LDA run on Cs₃Rb₃Cl₃IBr₂ in #35 (remark: doubtful) finished: direction-averaged hole mass m_h (harmonic mean) = 1.330 m0
PBEsol run on Nb6AsP5 in Imm2, (010) surface, 10.1 Å film finished: average nearest-neighbor distance ⟨d_NN⟩ = 2.477 Å, film thickness (nucleus to nucleus) = 8.383 Å, minimum distance between any two atoms = 2.431 Å
PBEsol run on HfVO4 in P21/c finished: minimum distance between any two atoms = 1.898 Å
WC run on ScZnInO₄ in #160, Li substituting for Zn, 14.3% Li (remark: doubtful) finished: net magnetic moment of the simulation cell (spin only) = 0.154 μ_B, maximum site-projected spin moment = 0.014 μ_B
PBEsol run on wollastonite (calcium metasilicate) in #2, Ga substituting for Si (site 2 of 3), 1 in 6 finished: substitution energy E_sub = 5.89 eV
WC run on ordered Sb₀.₅As₁.₅In in #187, neutral antisite Sb on the As sublattice (next to 3 In and 3 Sb), 24-atom cell, from the pure elements (remark: doubtful: it includes the strain energy of another functional's geometry) finished: formation enthalpy = 0.33 eV
r²SCAN run on VMoN₂ in #164, neutral antisite vanadium on the Mo sublattice, 36-atom cell finished: electronic DOS in a window of about ±0.4 eV centered on the Fermi energy = 0.453 states/eV per atom
PET-OMat-S (machine-learned potential) run on TiMoN in P3m1, (11-20) surface, 7.5 Å film finished: surface formation energy = 2.59 J m⁻²
r²SCAN run on SrAgAs in P63/mmc finished: a = 4.537 Å, c-axis lattice parameter = 8.388 Å, density ρ = 6.006 g cm⁻³, average nearest-neighbor distance ⟨d_NN⟩ = 2.865 Å, minimum distance between any two atoms = 2.619 Å [measured: a = 4.529 Å (X-ray diffraction)]
PBE+D3(BJ) run on ordered In₀.₅Ga₀.₅Se in #160 finished: mean atomic volume = 26.7 Å³/atom
rVV10 run on BAs in Fmm2, sheet, 3 layers finished: average nearest-neighbor distance ⟨d_NN⟩ = 1.968 Å
PBEsol run on CuPt-type GaAs₀.₅Sb₀.₅, Si substituting for As, 1 in 7 finished: substitution energy E_sub = 0.88 eV
PBE run on Cs2Ge2Cl3Br3 in Cm, neutral Cl vacancy (1-fold site), 30-atom cell finished: net magnetic moment of the simulation cell (spin only) = 1 μ_B, maximum site-projected spin moment = 0.160 μ_B
LDA run on r-BN in R3m, sheet, 3 layers finished: energy of cleavage = 0.16 J m⁻²
r²SCAN run on InAuSb2 in P3m1, Ga substituting for Au, 1 in 9 finished: substitution energy E_sub = -0.71 eV
PBE run on β-NaFeO2-type zinc germanium nitride, (100) face, 13.8 Å film finished: surface formation energy = 1.53 J m⁻²
revPBE+D3 run on AgAl, slab model of the (11-20) surface, about 9 Å thick finished: calculated bandgap = 0.00 eV
MS2 run on ordered In₀.₅Ga₀.₅Te in #166, (11-20) face, 8.3 Å film (remark: doubtful: it includes the strain energy of another functional's geometry) finished: surface formation energy = 0.29 J m⁻²
GFN1-xTB (tight binding) run on ordered Si₃.₅GeSn₁.₅C in #8 finished: mean atomic volume = 20.3 Å³/atom
PBE run on GaP (gallium phosphide), neutral antisite Ga on the P sublattice, 32-atom cell, Ga-rich finished: formation enthalpy = 1.80 eV
r²SCAN run on zinc-blende SiGe in F-43m, (110) surface, 9.9 Å film, hydrogen-capped (remark: doubtful: it includes the strain energy of another functional's geometry) finished: surface formation energy with respect to the bulk and H₂ molecules = 0.229 J m⁻²
PW91 run on Ta₂NbRu₃ in #123, (110) face, 8.7 Å film finished: electronic DOS in a window of about ±0.2 eV centered on the Fermi energy = 0.645 states/eV per atom
PBE run on CoNi₂B₃ in #12 finished: a = 7.293 Å, lattice constant b = 2.931 Å, c-axis lattice parameter = 8.970 Å, density ρ = 7.232 g cm⁻³, average nearest-neighbor distance ⟨d_NN⟩ = 1.940 Å, β (conventional cell) = 90.14 °
LAK run on Na2GaAlO4 in C2/m, neutral Ga-on-Al antisite, 32-atom cell, from the pure elements (remark: doubtful: it includes the strain energy of another functional's geometry) finished: formation enthalpy = 2.77 eV
LDA run on LiGaS₂ (lithium thiogallate) in #33, (010) face, 11.8 Å film finished: IP = 6.55 eV
PBEsol run on Ti₂HfCN₂ in #44, (010) face, 8.7 Å film finished: electronic DOS in a window of about ±0.2 eV centered on the Fermi energy = 0.281 states/eV per atom
PBEsol run on ordered W₀.₅Mo₀.₅C in #164, (10-10) face, 5.1 Å film (remark: doubtful: it includes the strain energy of another functional's geometry) finished: surface formation energy = 2.81 J m⁻²
PBEsol run on Na₂CoAlO₄ in #12 finished: E_f = -2.01 eV per atom
r²SCAN run on LaBi2Pb in P4/mmm finished: E_f = -0.61 eV per atom
revPBE run on HfTa₂Nb₂C₅ in #8, neutral C vacancy (site 1 of 5), 30-atom cell, from the pure elements (remark: doubtful: it includes the strain energy of another functional's geometry) finished: formation enthalpy = 0.50 eV
PBEsol run on TiNbAl₆ in #65, vanadium substituting for Nb, 1 in 4 finished: electronic DOS in a window of about ±0.4 eV centered on the Fermi energy = 0.340 states/eV per atom
revTPSS run on YInSc₄Ga₂N₈ in #21 finished: calculated bandgap = 1.23 eV